Sb4Se4BrCl3 (P3m1, #156) ([1-100] axis strained uniaxially by -1.2%) was studied in GW (G0W0@r2SCAN), where its calculated lowest direct band-gap energy E_dir equals 1.607 eV. Within DFT (PBEsol), AuScO2 (P6_3/mmc, #194) (+1% (0001) biaxial strain, out-of-plane dimension fixed) is found to have a hole effective mass (harmonic mean over directions) of 0.647 m₀, a strain-induced change in total energy of 2.175 meV per atom and a ⟨σ∥⟩ (tension positive) of 2.746 GPa. VHf3N (Pm-3m, #221) was studied in r2SCAN meta-GGA (remark: doubtful: a missing or small moment may come from starting with too little spin, or none), where its formation energy equals -0.68 eV per atom. Within DFT-LDA, Ga3AlP2Sb2 (P3m1) (+1% uniaxial strain along [11-20]) is found to have a DOS near EF (about ±0.2 eV) of 0.045 states/eV per atom. Al3PAs2 (Cmc2_1, #36) was studied in DFT (PBEsol), where its bulk elastic modulus equals 77 GPa. IrAlO4 (Cmmm) was studied in RPA@r2SCAN, where its formation energy equals -1.75 eV per atom. Tl2NaKI4 (P2/m, #10) ([100] axis strained uniaxially by -1.5%) was studied in r2SCAN meta-GGA, where its unit cell dimension a equals 8.334 Å, its unit-cell edge length b equals 4.894 Å, its cell parameter along the c axis equals 8.623 Å, its theoretical density equals 4.892 g/cm³, its average nearest-neighbor distance equals 3.398 Å and its shortest Na nearest-neighbour distance equals 3.324 Å. Within r2SCAN meta-GGA, ZnRb2Cl4 (I4/mmm, #139) is found to have a mean atomic volume of 28.4 Å³/atom. When ZnRb2Cl4 (Pnma) is measured, the volume is 29.95 Å³/atom (diffraction). CuRb3I2 (Immm, #71) was studied in HSE06 hybrid DFT, where its unit cell dimension a equals 5.217 Å, its unit-cell edge length b equals 7.406 Å, its cell parameter along the c axis equals 15.72 Å, its theoretical density equals 3.137 g/cm³, its average nearest-neighbor distance equals 3.685 Å and its shortest Rb nearest-neighbour distance equals 3.668 Å. Al2GaScN4 (Cmmm, #65) ([100] axis strained uniaxially by +0.75%) was studied in optB88-vdW, where its calculated lowest direct band-gap energy E_dir equals 2.324 eV. Within HSE06 hybrid DFT, V2TiTa2N5 (P3m1, #156) is found to have a calculated band gap Eg of 0.00 eV. Within HSE06 hybrid DFT, Sn4Pt (Ccce, #68) is found to have a formation energy of -0.30 eV per atom. Within HSE06 hybrid DFT, Ga3ZnLa (I-4m2, #119) is found to have a formation energy of -0.59 eV per atom. Within HSE12, PdSrP (I4_1md, #109) is found to have a DOS near EF (about ±0.2 eV) of 0.320 states/eV per atom. Within r2SCAN meta-GGA, WO2 (Fm-3m, #225) ((001) in-plane biaxial strain of +1%) is found to have a frequency of the lowest Γ-point optical mode (negative values denote imaginary frequencies) of -247.3 cm⁻¹. Pb2AcNaS4 (I4/mmm, #139) was studied in r2SCAN+rVV10, where its calculated band gap Eg equals 1.13 eV.